α-cadmium sulfate, +3% (001) biaxial strain by DFT-PBE (remark: without LO-TO splitting) => highest-frequency Γ mode without LO–TO splitting 1076 cm^-1
Sn$_{3}$CGe$_{2}$ [P3m1, No. 156] by PET-OMat-S (machine-learned potential) (remark: without LO-TO splitting) => highest-frequency Γ mode without LO–TO splitting 494 cm^-1
CuPt$_{5}$Mn$_{6}$ [Pmmm, No. 47] by PET-OMat-S (machine-learned potential) (remark: without LO-TO splitting) => highest-frequency Γ mode without LO–TO splitting 249 cm^-1
SnTiBa$_{2}$O$_{6}$ [Pmm2, No. 25], +1% (001) biaxial strain by DFT-PBE (remark: without LO-TO splitting) => highest-frequency Γ mode without LO–TO splitting 627 cm^-1
chalcopyrite cadmium silicon arsenide, +4.5% (001) biaxial strain by PET-OMat-S+D3(BJ) (machine-learned potential) (remark: without LO-TO splitting) => highest-frequency Γ mode without LO–TO splitting 379 cm^-1
ordered Mg$_{0.5}$Zn$_{0.5}$Al$_{2}$O$_{4}$ [F$\bar{4}$3m, No. 216] by DFT-PBEsol (remark: without LO-TO splitting) => highest-frequency Γ mode without LO–TO splitting 750 cm^-1
B2 RuSc [Pm$\bar{3}$m, No. 221], +2% (111) biaxial strain by DFT-PBEsol (remark: without LO-TO splitting) => highest-frequency Γ mode without LO–TO splitting 226 cm^-1
Cu$_{3}$CsS$_{2}$ [C2/m, No. 12] by DFT-PBEsol (remark: without LO-TO splitting) => highest-frequency Γ mode without LO–TO splitting 326 cm^-1
TaLi$_{2}$AsO$_{6}$ [R3, No. 146] by MACE-MPA-0 (machine-learned potential) (remark: without LO-TO splitting) => highest-frequency Γ mode without LO–TO splitting 825 cm^-1
1T-niobium ditelluride [P$\bar{3}$m1, No. 164] by r²SCAN+rVV10 (remark: without LO-TO splitting) => highest-frequency Γ mode without LO–TO splitting 263 cm^-1; vs expt.: NbTe2 (monoclinic distorted 1T, C2/m): highest zone-centre phonon = 254.1 cm⁻¹ (Raman spectroscopy)
GeH<sub>2</sub>HgO<sub>4</sub> [No. 26] by MACE-MPA-0 (machine-learned potential) (remark: without LO-TO splitting) => highest-frequency Γ mode without LO–TO splitting 2959 cm^-1
PdPt$_{3}$Si$_{4}$ [Pm, No. 6] by PET-OMAD-S (machine-learned potential) (remark: without LO-TO splitting) => highest-frequency Γ mode without LO–TO splitting 406 cm^-1
hexagonal La2O2S [P-3m1], +2.4% biaxial strain in the (11-20) plane, other dimensions held by PET-OMat-S (machine-learned potential) (remark: without LO-TO splitting) => highest-frequency Γ mode without LO–TO splitting 381 cm^-1
Tl$_{2}$Te$_{5}$ [I4/m, No. 87] by DFT-PBEsol (remark: without LO-TO splitting) => highest-frequency Γ mode without LO–TO splitting 151 cm^-1
PdPtSi2 [Pmn21] by MACE-MPA-0 (machine-learned potential) (remark: without LO-TO splitting) => highest-frequency Γ mode without LO–TO splitting 349 cm^-1
CuRh$_{3}$ [Pmmm, No. 47] by DFT-PBEsol (remark: without LO-TO splitting) => highest-frequency Γ mode without LO–TO splitting 253 cm^-1
Cu$_{2}$RhTa [P4/mmm, No. 123] by SevenNet-0 (machine-learned potential) (remark: without LO-TO splitting) => highest-frequency Γ mode without LO–TO splitting 240 cm^-1
Al4AsN3 [P-43m] by MACE-MPA-0 (machine-learned potential) (remark: without LO-TO splitting) => highest-frequency Γ mode without LO–TO splitting 548 cm^-1
zirconia [Pbcn, No. 60] by DFT-PBE (remark: without LO-TO splitting) => highest-frequency Γ mode without LO–TO splitting 742 cm^-1; vs expt.: ZrO2 (monoclinic, P21/c): highest zone-centre phonon = 753 cm⁻¹ (powder, Raman spectroscopy)
ordered AgTa$_{0.5}$Nb$_{0.5}$O$_{3}$ [R$\bar{3}$, No. 148] by MACE-MPA-0+D3(BJ) (machine-learned potential) (remark: without LO-TO splitting) => highest-frequency Γ mode without LO–TO splitting 886 cm^-1
Ga$_{3}$PAs$_{2}$ [I$\bar{4}$m2, No. 119] by DFT-PBE (remark: without LO-TO splitting) => highest-frequency Γ mode without LO–TO splitting 336 cm^-1
W3AgS3 [P63/m] by PET-MAD-S 1.6 (machine-learned potential) (remark: without LO-TO splitting) => highest-frequency Γ mode without LO–TO splitting 349 cm^-1
LiNa$_{2}$Te$_{3}$ [Cmcm, No. 63] by PET-MAD-S 1.6 (machine-learned potential) (remark: without LO-TO splitting) => highest-frequency Γ mode without LO–TO splitting 209 cm^-1
β-tin Si [I41/amd], +4.5% uniaxial strain along [110], other dimensions held by DFT-PBE (remark: without LO-TO splitting) => highest-frequency Γ mode without LO–TO splitting 295 cm^-1; vs expt.: unstrained Si (diamond, Fd-3m): highest zone-centre phonon = 519.5 cm⁻¹ (Raman)